Task: estimate the DFT-PBEsol result for the $\mathrm{Fe_{Ni}}$ defect in orthorhombic CoPt$_2$NiAl$_4$ (Amm2) ((001) biaxial strain ε$_∥$ = +1.5% (ordered-cell indexing), 1 of 4 sublattice sites).
Answer: electronic density of states near the Fermi level (within about 0.4 eV) 0.481 states/eV per atom, spin polarization near E$_F$ 0.52 %, net μ$_{spin}$ per cell 0.918 Bohr magnetons and largest single-site spin moment (m$_{max}$) 0.789 Bohr magnetons

Task: estimate the DFT-PBE result for trigonal Cd$_2$HgS$_2$Se (P3m1) (remark: without LO-TO splitting).
Answer: highest Γ-point phonon frequency 271 cm^-1

As measured, Mg0.5Zn0.5O (alloy) has a band gap of 4.5 eV (film).
Task: estimate the DFT-PBEsol result for the (100) surface of orthorhombic ordered Mg$_{0.5}$Zn$_{0.5}$O (Pmn2$_1$) (film 6.5 angstroms in thickness).
Answer: calculated bandgap energy 2.21 eV

Experimentally, InP (P63mc) has a band gap of 1.42 eV (nanostructure, 300 K, photoluminescence).
Task: estimate the r2SCAN+SOC result for wurtzite InP (P6$_3$mc).
Answer: calculated bandgap energy 1.07 eV

Q: What does DFT-r2SCAN give for monoclinic WNbSi$_4$ (C2/m)?
A: The electronic density of states near the Fermi level (within about 0.4 eV) is 0.252 states/eV per atom.

Measurements on bulk PbS0.5Se0.5 (alloy, Fm-3m) find a band gap of 0.33 eV (300 K).
Task: estimate the DFT-PBE result for the (100) surface of orthorhombic ordered PbS$_{0.5}$Se$_{0.5}$ (Pmn2$_1$) (film 8.6 angstroms in thickness).
Answer: calculated smallest valence-to-conduction band gap at the same k-point 1.161 eV

Q: What does DFT-r2SCAN give for monoclinic Sc$_2$AlGaSiO$_8$ (Cm) (remark: doubtful: it includes the strain energy of another functional's geometry)?
A: The E$_f$ is -3.01 eV atom⁻¹.

Q: What does DFT-PBEsol give for the neutral $\mathrm{V_{Al}}$ defect (site 3 of 5) in trigonal InAl$_5$As$_6$ (P3m1) (48-atom simulation cell) (remark: doubtful: the moment doesn't fit the electron count, so bands are partly filled on this k-mesh)?
A: The net μ$_{spin}$ per cell is 0.779 Bohr magnetons and the largest single-site spin moment (m$_{max}$) is 0.138 Bohr magnetons.

Task: estimate the MACE-MPA-0 (machine-learned potential) result for monoclinic MgZnInAl$_3$O$_8$ (Cm).
Answer: shear modulus (VRH average) 69.95 GPa, modulus of elasticity (Hill average) 184.9 GPa, ω$_{max}$(Γ) of the simulation cell 672.3 cm^-1, mixing enthalpy with respect to Cm Mg$_2$InAl$_3$O$_8$ and Cm Zn$_2$InAl$_3$O$_8$ -1.053 meV per atom, Poisson's ratio (Voigt–Reuss–Hill average) 0.321 and v$_L$ (polycrystal) 7.638 km s⁻¹

Task: estimate the rev-vdW-DF2 result for a sheet of HfZrN2Cl2 (C2/m) (1 layer).
Answer: direction-averaged hole mass m$_h$ (harmonic mean) 8.183 m_0

Q: What does PET-MAD-S 1.6+D3(BJ) (machine-learned potential) give for monoclinic In4SSe2Te (Cm)?
A: The volume per atom is 30.1 A^3/atom.

Q: What does PBEsol0 give for the neutral $\mathrm{V_{In}}$ defect (site 3 of 4) in trigonal In$_2$GaN$_3$ (P3m1) (36-atom simulation cell)?
A: The calculated width of the largest electronic gap close to E$_F$ is 1.358 eV, the calculated energy gap between occupied and unoccupied states is 1.358 eV, the net μ$_{spin}$ per cell is 3 Bohr magnetons and the largest single-site spin moment (m$_{max}$) is 0.543 Bohr magnetons.

Task: estimate the DFT-PBE result for the $\mathrm{Ti_{Nb}}$ defect (3-fold site) in triclinic KLiNb$_2$O$_6$ (P1) (1 out of 6) (remark: doubtful).
Answer: a 5.342 Å and lattice parameter c 6.978 Å

Q: What does MS2 give for a sheet of GeIn2Te4?
A: The work function φ is 5.24 eV.

Q: What does SCAN give for a sheet of MgSn3O4?
A: The E$_f$ is -1.64 eV atom⁻¹.

Q: What does PET-OMAD-S+D3(BJ) (machine-learned potential) give for monoclinic Hf$_2$ZrS$_3$Se$_3$ (Cm)?
A: The E$_f$ is -1.51 eV atom⁻¹.